First-principles data

Crystal, Symmetry, Case, Theory, Cell volume per atom [Å³/atom], experimental value
InIr2Zr, P4/mmm, -, r²SCAN, 17, -
InWO4, Cmmm, -, HSE06, 12, -
MgLu2GeO6, R3, -2.4% biaxial strain in the (0001) plane, SevenNet-0 (machine-learned potential), 11, -
Sb2Se2Te, R-3m, -, PET-OMat-S+D3(BJ) (machine-learned potential), 28, Sb2Se2Te (R3m): volume 28.79 Å³/atom (diffraction)